* Nb2V2Pt [P2/m], 1 + 1 superlattice: OFR2 density of states N(E) averaged over approximately EF ± 0.4 eV 1.151 states/eV per atom
* CoNi [#129]: DFT (r2SCAN) density of states N(E) averaged over approximately EF ± 0.4 eV 0.955 states/eV per atom, electron spin polarization in an energy window around EF -72.96 %, maximum site-projected spin moment 1.910 μB; vs experiment: CoNi (alloy, Fm-3m): ordered moment 1.8 μB (for Co, neutron diffuse scattering)
* TaNbIr6 [#164], superlattice with 2/2 periodicity: hybrid DFT (HSE06) density of states N(E) averaged over approximately EF ± 0.4 eV 0.270 states/eV per atom
* Na2TiAlTe4 [#164], superlattice with 1/1 periodicity: vdW-DF2 density of states N(E) averaged over approximately EF ± 0.4 eV 0.455 states/eV per atom, electron spin polarization in an energy window around EF 73.05 %, maximum site-projected spin moment 0.871 μB